Calculated properties

Fe3Rh4Si (space group I4/mmm) / DFT-PBEsol (remark: doubtful: it relaxed to a cell whose proportions differ from the given one's by over 8%) / volume per atom: 12.7 Å³/atom
TiPdAl (space group P63/mmc) / DFT (LDA) / volume per atom: 14.6 Å³/atom
Zr3N4 (space group R-3m) / DFT-r2SCAN / volume per atom: 12.3 Å³/atom; vs lab value: Zr3N4 (I-43d): volume 10.94 Å³/atom (diffraction)
W2MoS6 (space group P-6m2) / GFN1-xTB (tight binding) (remark: doubtful: it relaxed to a cell whose proportions differ from the given one's by over 8%) / volume per atom: 17.6 Å³/atom
HgZn6Se7 (space group R3m) / DFT-r2SCAN / volume per atom: 23.6 Å³/atom
NbMo4Co (space group F-43m) / GAM (remark: not the ground state; doubtful) / volume per atom: 16.5 Å³/atom
K4In4As3P (space group P1) / DFT-HSE06 / volume per atom: 30.8 Å³/atom
Ba3RuS6 (space group R-3c) / DFT-r2SCAN / volume per atom: 28.0 Å³/atom
CsKTeSe (space group P3m1) / vdW-DF-cx / volume per atom: 42.9 Å³/atom
Pd3S (space group Cmcm), biaxially strained by +2% in the (010) plane / r2SCAN+D3(BJ) / volume per atom: 15.7 Å³/atom
tetragonal zirconium oxysulfide (space group P4/nmm) / DFT-PBEsol / volume per atom: 13.4 Å³/atom; vs lab value: ZrOS (P213): volume 15.40 Å³/atom (diffraction)
Ti3NbCo2 (space group P4/mmm) / DFT-PBEsol / volume per atom: 14.1 Å³/atom
MnGa4 (space group Im-3m), -1% biaxial strain in the (110) plane / SevenNet-0 (machine-learned potential) (remark: not the ground state) / volume per atom: 17.5 Å³/atom
Si4Ge3Sn (space group Amm2), P = 2 GPa / optB88-vdW / volume per atom: 23.0 Å³/atom
KLiCdS2 (space group C2/m) / DFT-PBEsol / volume per atom: 24.1 Å³/atom
Yb2Sc2O (space group P4/mmm), P = 8 GPa / DFT-PBEsol / volume per atom: 18.3 Å³/atom
Sc6TeSe (space group Amm2) / DFT-HSE06 / volume per atom: 22.5 Å³/atom
TiVSn2S8 (space group P2/m) / rev-vdW-DF2 / volume per atom: 20.6 Å³/atom
Mn2W5 (space group C2/m) / MACE-MPA-0 (machine-learned potential) / volume per atom: 14.9 Å³/atom
MgZnO2 (space group Pm) / DFT-PBEsol / volume per atom: 11.9 Å³/atom
Si5CSn4 (space group R3m), P = 1.5 GPa / DFT-r2SCAN / volume per atom: 23.0 Å³/atom
WPt2Al4 (space group R-3m) / DFT-r2SCAN / volume per atom: 15.6 Å³/atom
K2Au2ZrTe4 (space group C222), ordered C222 structure with 100% unlike-atom pairs / DFT-PBEsol / volume per atom: 31.5 Å³/atom
Cd7S2Se2Te3 (space group C2/m) / PET-OMat-S (machine-learned potential) / volume per atom: 25.2 Å³/atom
W4Mo3 (space group I4/mmm) / DFT-PBEsol / volume per atom: 15.6 Å³/atom
Al5NAs2P2 (space group R3m) / DFT-PBEsol / volume per atom: 19.2 Å³/atom
Ir5Pt3Ni2 (space group Cm), ordered Cm structure with 52% unlike-atom pairs / DFT-r2SCAN / volume per atom: 14.0 Å³/atom
Ba2CuNi3P8 (space group P-4m2), -3.6% uniaxial strain along [110] / PET-MAD-S 1.6 (machine-learned potential) / volume per atom: 17.6 Å³/atom
KIrS2 (space group R-3m) / optB88-vdW / volume per atom: 20.1 Å³/atom
Ba2MnTaO6 (space group Fm-3m) / DFT-r2SCAN / volume per atom: 13.3 Å³/atom
phosphorus (space group R-3m), P = 2 GPa / rVV10 / volume per atom: 22.7 Å³/atom; vs lab value: P (Cmce) at ambient pressure: volume 19.03 Å³/atom (293 K, diffraction)
Ta2OsIr2NiZn2 (space group C222), P-4m2-type ordering / SevenNet-l3i5 (machine-learned potential) (remark: doubtful: it relaxed to a cell whose proportions differ from the given one's by over 8%) / volume per atom: 14.9 Å³/atom